Formula & Symmetry & System & experiment & Functional & Remark & Atomic volume [A^3/atom] \\
\hline
MoVS$_{5}$ & I4mm & - & - & vdW-DF-C09 & - & 29.7 \\
ordered W$_{0.5}$Mo$_{0.5}$SeTe & P-6m2 & +2% uniaxial deformation along [11-20] & - & rev-vdW-DF2 & - & 23.1 \\
Ti$_{3}$CN$_{2}$ & Immm & biaxial ε$_{∥}$ = +1.2%, (010) plane & - & MACE-MPA-0 (machine-learned potential) & - & 9.9 \\
WC-type MoP & - & biaxial ε$_{∥}$ = -1.2%, (0001) plane & unstrained MoP (P-6m2): volume 14.35 Å³/atom (diffraction) & GGA-PBE & - & 14.4 \\
Al$_{5}$InP$_{6}$ & Cm & - & - & PET-OMAD-S (machine-learned potential) & - & 21.2 \\
Cu5FBr4 & I4/mmm & - & - & PET-OMat-S (machine-learned potential) & - & 19.2 \\
In2Al2P3As & Pmm2 & - & - & WC & - & 23.7 \\
Sn$_{3}$Sr$_{2}$BaO$_{9}$ & P-3m1 & - & - & GGA-PBEsol & - & 13.6 \\
ilmenite-type TiZnO$_{3}$ & - & +2.4% uniaxial deformation along [11-20] & - & rigid-ion Morse (force field) & - & 10.5 \\
Ta3VO10 & Pm & +3% biaxial strain in the (001) plane & - & PET-MAD-S 1.6 (machine-learned potential) & - & 13.8 \\
Ba$_{8}$P$_{4}$OH$_{2}$ & I4/mmm & - & - & GGA-PBEsol & - & 28.5 \\
IrO$_{2}$ & P4$_{2}$/mnm & - & volume 10.68 Å³/atom (diffraction) & GGA-PBE & - & 11.0 \\
Nb$_{4}$TiC$_{2}$N$_{3}$ & R-3m & - & - & PET-OMAD-S (machine-learned potential) & - & 10.5 \\
Al$_{3}$N$_{2}$Sb & P3m1 & - & - & GGA-PBEsol & - & 14.8 \\
VTaO$_{5}$ & Pmn2$_{1}$ & biaxial ε$_{∥}$ = +0.8%, (010) plane & unstrained VTaO5 (Pnma): volume 16.19 Å³/atom (diffraction) & WC & - & 13.0 \\
ordered Ga$_{0.5}$In$_{0.5}$N & C2/m & - & - & PET-OMAD-S (machine-learned potential) & - & 11.3 \\
Ga3AlAsSb3 & R3m & -1.5% biaxial strain in the (0001) plane & - & GGA-PBEsol & - & 26.5 \\
Al$_{3}$PAs$_{2}$ & Imm2 & - & - & PET-MAD-S 1.6 (machine-learned potential) & - & 22.1 \\
NbZrO$_{4}$ & P-4m2 & - & - & GGA-PBEsol & - & 10.7 \\
ScY$_{2}$LaO$_{6}$ & R3 & +2% uniaxial deformation along [11-20] & - & GGA-PBE & - & 14.6 \\
NiMnCs$_{2}$I$_{6}$ & P-3m1 & - & - & PET-OMat-S (machine-learned potential) & - & 41.0 \\
ordered Ba$_{0.5}$Ca$_{0.5}$MnBi$_{2}$ & P4mm & biaxial ε$_{∥}$ = +1%, (100) plane & - & GGA-PBEsol & not the ground state & 28.8 \\
ordered Ga$_{0.2}$Al$_{0.8}$As$_{0.8}$Sb$_{0.2}$ & R3m & biaxial ε$_{∥}$ = -2.4%, (0001) plane & - & CHGNet 0.3.0 (machine-learned potential) & - & 24.2 \\
AgLi$_{3}$ & Fm-3m & - & - & GGA-PBEsol & - & 16.1 \\
ordered In$_{0.75}$Ga$_{0.25}$P & Pmmm & at 3 gigapascals & - & GGA-PBEsol & - & 19.0 \\
In5BP2As4 & P1 & - & - & GGA-PBE & - & 26.6 \\
V$_{2}$GdPbO$_{5}$ & P4/mmm & - & - & CHGNet 0.3.0 (machine-learned potential) & - & 13.6 \\
TaScO$_{4}$ & P-4m2 & - & - & CHGNet 0.3.0 (machine-learned potential) & - & 10.8 \\
Mo$_{2}$Hf$_{2}$C$_{3}$ & R3m & biaxial ε$_{∥}$ = +3%, (11-20) plane & - & PET-MAD-S 1.6 (machine-learned potential) & - & 13.0 \\
antifluorite K$_{2}$Se & Fm-3m & - & volume 37.69 Å³/atom (diffraction) & r2SCAN+D4 & - & 37.4 \\
ordered Mg$_{0.25}$Zn$_{0.75}$Te & Pmm2 & - & - & LAK & - & 31.2 \\
MnCu$_{3}$ & Pmmm & biaxial ε$_{∥}$ = -1.5%, (001) plane & - & GGA-PBEsol & - & 11.6 \\